Calculated properties

Q: What does r2SCAN give for Hf6Al7 (R-3m, No. 166)?
A: The magnetic moment is 0.00 μB per atom.

Q: What does Boltzmann equation in PET-MAD (on a structure that the potential relaxed and DFT didn't) give for SrHfB2O6 (R-3) (temperature: 300)?
A: The free path beyond which half of the heat is carried at 300 K by the Boltzmann equation in a learned potential is 17.8 nm.

Q: What does r2SCAN give for ReB2-type tungsten diboride (P6_3/mmc, No. 194)?
A: The volume is 9.6 Å³ per atom.
In experiments on WB2 (P6/mmm), the volume is 8.03 Å³/atom (diffraction).

Q: What does time-dependent LDA give for Ir5Pt4B (R3m, No. 160)?
A: The main peak of electron energy loss by TDDFT is 33.0 eV.

Task: estimate the r2SCAN+rVV10 result for SrAg2Sn2Te4 (R-3m, No. 166).
Answer: theoretical band gap 0.96 eV

Q: What does r2SCAN with spin-orbit coupling give for PbHg2S3 (C2, No. 5)?
A: The spin splitting at the valence edge in r2SCAN is 9 meV, the spin splitting at the conduction edge in r2SCAN is 107 meV, the Rashba coefficient of the conduction edge in r2SCAN is 1.00 eV Å, the share of the conduction edge's spins on one axis in r2SCAN is 98 % and the overall share of the conduction edge's spins on one axis in r2SCAN is 77 %.

Task: estimate the DD-RSH-CAM with spin-orbit coupling result for SrLa4Ti4O15 (P-3c1, No. 165).
Answer: theoretical excess of the least direct gap over the band gap by DD-RSH-CAM 0.00 eV

Q: What does PBEsol against the same mixture give for C49 titanium digermanide (compare: mixture)?
A: The energy in PBEsol above the mixture of its competing phases is -44 meV per atom.

Q: What does r2SCAN+rVV10 give for magnesium indium selenide (MgIn2Se4) (R-3m, No. 166)?
A: The theoretical band gap is 0.83 eV.

Task: estimate the r2SCAN+rVV10 result for BaCu2P2 (I4/mmm, No. 139).
Answer: volume 19.0 Å³ per atom

Q: What does r2SCAN give for Pt2CdGa (P4/mmm, No. 123)?
A: The magnetic moment is 0.00 μB per atom.

Task: estimate the HSE06 result for yttrium metaborate (YB3O6) (Ibam, No. 72).
Answer: theoretical least direct gap 7.20 eV

Q: What does r2SCAN give for Nb3Re (P4/mmm, No. 123)?
A: The density is 11.33 g/cm³, the cohesive energy is 6.92 eV/atom and the states at Fermi level is 0.578 per eV per atom.

Task: estimate the a calculation of effective masses (r2SCAN on HSE06's structure, without spin-orbit coupling) result for CdGaPS (Pmn21).
Answer: mean hole mass 0.40 mₑ, density-of-states mass of the electrons 0.14 mₑ, electron mass in the lightest direction 0.13 mₑ, electron mass in the heaviest direction 0.16 mₑ, electrons' distance to the next band at their edge 0.70 eV and density-of-states mass of the holes 0.83 mₑ

Q: What does r2SCAN give for Ba2CeTiO6 (C2/m, No. 12)?
A: The static dielectric constant is 82.2.

Task: estimate the r2SCAN+D4 result for NOF3 (Cc).
Answer: formation energy -0.58 eV per atom

Q: What does r2SCAN give for Lu3FeN4 (Pmmm, No. 47)?
A: The magnetic moment is 0.00 μB per atom.

Task: estimate the r2SCAN+rVV10 result for CsAgMoS4 (I-4).
Answer: volume 27.3 Å³ per atom

Q: What does r2SCAN give for VCo2B (Pnma, No. 62)?
A: The formation energy is -0.31 eV per atom.

Q: What does HSE06 give for chalcopyrite AgFeSe2 (I-42d)?
A: The largest atomic moment is 3.73 μB, the magnetisation is 0.00 T and the lead of parallel spins over the best other order is -334 meV per magnetic atom.

Q: What does r2SCAN give for CaPd3Be (Pm-3m, No. 221)?
A: The volume is 16.1 Å³ per atom.

Q: What does PBEsol give for ordered Sr0.5Ca0.5PdH2 (P4/mmm, No. 123)?
A: The logarithmic mean energy of the phonons that couple is 39.8 meV, the London penetration depth without defects is 39 nm, the coherence length without defects is 5543 nm and the product of λ and the phonons' mean square energy is 1945 meV².

Task: estimate the r2SCAN result for PbBeSiO4 (Cm, No. 8).
Answer: lattice thermal conductivity in its best direction at 300 K by the Boltzmann equation in r2SCAN 4.38 W/(m K), free path beyond which half of the heat is carried at 300 K by the Boltzmann equation in r2SCAN 2.8 nm, mean lattice thermal conductivity with one isotope of each element at 300 K by the Boltzmann equation in r2SCAN 3.39 W/(m K) and share of the heat-carrying phonons' scattering that is by four-phonon collisions at 300 K by the Boltzmann equation in r2SCAN 15 %

Q: What does HSE06 give for KCu3S2 (P-6m2, No. 187)?
A: The formation energy is -0.60 eV per atom.

Task: estimate the G0W0 with spin-orbit coupling result for Tl2PbI4 (Cmmm, No. 65).
Answer: theoretical band gap 2.60 eV

Task: estimate the r2SCAN+rVV10 result for distrontium germanide (Sr2Ge) (Fm-3m, No. 225).
Answer: electron effective mass 0.65 electron masses

Task: estimate the PBEsol, quasi-harmonic to first order result for NdRu2Si2 (I4/mmm, No. 139).
Answer: mean linear thermal expansion at 300 K by PBEsol 6.9 10⁻⁶/K, mean linear thermal expansion from 300 to 1000 K by PBEsol 7.4 10⁻⁶/K and mean Grüneisen parameter at 300 K by PBEsol 1.37

Task: estimate the at 0 K, r2SCAN result for NaNbSi2O7·3H2O (P1).
Answer: largest clamped Pockels coefficient r 25.85 pm/V, clamped n³r over the permittivity along the field in the best direction 11.31 pm/V and largest clamped n³r 149.9 pm/V

Task: estimate the HSE06+D3 result for wurtzite InP (P63mc).
Answer: theoretical least direct gap 1.66 eV, density 4.89 g/cm³ and energy above competing phases 6 meV/atom
Experiment gives InP (F-43m) a density of 4.787 g/cm³ (300 K). Experiment gives InP (P63mc) a band gap of 1.42 eV (nanostructure, 300 K, photoluminescence).

Q: What does PBEsol give for Ca2Cu2Ga (Immm, No. 71)?
A: The magnetic moment is 0.00 μB per atom.

Task: estimate the r2SCAN result for ThTc2Si2 (I4/mmm, No. 139).
Answer: magnetic moment 0.00 μB per atom

Q: What does r2SCAN+rVV10 with independent particles and HSE06's gap, at 589 nm give for HgCd3Se4 (C2/m) (gap: HSE06, wavelength: 589, thickness: 500)?
A: The refractive index at 589 nm, if that lies below the direct gap is 3.22 and the birefringence at 589 nm, if that lies below the direct gap is 1.020.